First-principles data

Q: What does r²SCAN give for orthorhombic GaAcO₃ (Imma)?
A: The volume is 12.3 Å³ per atom.

Q: What does r2SCAN+U give for triclinic Mo₂W₄Y₅O₂₆ (P-1)?
A: The computed least direct gap is 0.93 eV.

Q: What does the study of doping limits (r2SCAN, against HSE06's band edges) give for orthorhombic Ti₂NdLiO₆ (Pmc2₁)?
A: The n-type doping limit below the conduction-band bottom is 0.36 eV and the p-type doping limit above the valence-band top is 2.31 eV.

Task: estimate the r²SCAN result for a (100)-oriented surface of monoclinic AlMgF₅ (C2/c).
Answer: adsorption energy of CO by the try's functional -0.34 eV

Task: estimate the r²SCAN result for trigonal BaCu₂SnS₄ (CBTS) (P3₁21).
Answer: electronic permittivity by r2SCAN 7.85
As measured, BaCu2SnS4 (trigonal P31) has an electronic permittivity of 4.8 (film, spectroscopic ellipsometry).

Q: What does r2SCAN+rVV10 give for Be3Ge2SiAs6 (Pna21)?
A: The shear modulus is 60 GPa and the Young's modulus is 144 GPa.

Q: What does r²SCAN give for cubic Al₇Cu₁₇Sc₆ (Fm-3m)?
A: The volume is 14.3 Å³ per atom.

Q: What does r²SCAN give for rhombohedral CeLaO₂ (R-3m)?
A: The largest atomic moment is 0.79 μB, the magnetisation is 0.00 T, the size of the spin polarisation at Fermi level is 0.00 % and the lead of parallel spins over the best other order is -16 meV per magnetic atom.

Task: estimate the r²SCAN result for a (111)-oriented surface of cubic BeCo₂Si (Fm-3m).
Answer: surface energy 2.98 J/m²

Q: What does r²SCAN give for a neutral bismuth vacancy defect (VBi) in hexagonal Bi₃AgY₅ (P6₃/mcm) (Bi-rich regime)?
A: The formation energy is 3.58 eV.

Task: estimate the HSE06+D3 result for trigonal Al₂GeSe₂ (P-3m1).
Answer: volume 23.6 Å³ per atom

Task: estimate the r²SCAN result for orthorhombic MnAl (manganese aluminum) (Pnma).
Answer: spin polarisation of the current, negative for the minority spin 61 %, lowest plasma frequency of any direction 3.87 eV, highest plasma frequency of any direction 5.72 eV, resistivity times mean free path 14.0 10⁻¹⁶ Ω m², resistivity times mean free path, along the best axis 9.1 10⁻¹⁶ Ω m² and resistivity times mean free path, along the worst axis 19.4 10⁻¹⁶ Ω m²

Task: estimate the HSE result for monoclinic Cs₂Ga₂O₇B₂ (P2₁/c).
Answer: computed least direct gap 5.74 eV

Q: What does HSE give for Cd2TeS (P-4m2)?
A: The computed least direct gap is 1.35 eV, the computed band gap with spin-orbit coupling is 1.12 eV, the density is 5.31 g/cm³ and the energy above competing phases is 43 meV/atom.

Q: What does a search for hops corrected in HSE06 (with a learned potential, which alone relaxed some or all structures) give for orthorhombic VZnBiCaO₆ (Pnma) (ion: O, by: vacancy, directions: 1) (remark: here with no correction for the supercell's size)?
A: The migration barrier for O by vacancies along the easiest path, by HSE06 is 0.31 eV.

Task: estimate the r2SCAN+rVV10 result for a (01-15)-oriented surface of rhombohedral Ga₂GeSiSe₂ (R3m) (remark: may be polar).
Answer: surface energy 1.02 J/m²